Computed values

1. Ag (Fm-3m): PBE volume per atom 17.8 A^3/atom; vs expt.: volume = 16.87 Å³/atom (diffraction)
2. monoclinic calcium metavanadate (CaV₂O₆) (C2/m): PBE volume per atom 15.7 A^3/atom
3. trigonal InGaAlN₃ (P3m1), +2.4% axial strain in the [112̄0] direction: PBEsol volume per atom 12.5 A^3/atom
4. Fe2CoMn (R3m), -1% biaxial strain in the (0001) plane: CHGNet 0.3.0 (machine-learned potential) volume per atom 10.5 A^3/atom
5. α-Sn (Fd-3m), at 1 GPa: r2SCAN volume per atom 34.6 A^3/atom; vs expt.: Sn (Fd-3m) at ambient pressure: volume = 34.19 Å³/atom (diffraction)
6. tetragonal ZrPCl (P4̄m2), at 1 GPa: vdW-DF-cx volume per atom 21.0 A^3/atom
7. orthorhombic ZrSi₂CGe₂ (Imm2): SevenNet-l3i5 (machine-learned potential) volume per atom 18.8 A^3/atom
8. hexagonal indium monosulfide (InS) (P6̄m2), +1.5% (0001) biaxial strain: LDA volume per atom 25.4 A^3/atom; vs expt.: unstrained InS (Pnnm): volume = 23.29 Å³/atom (diffraction)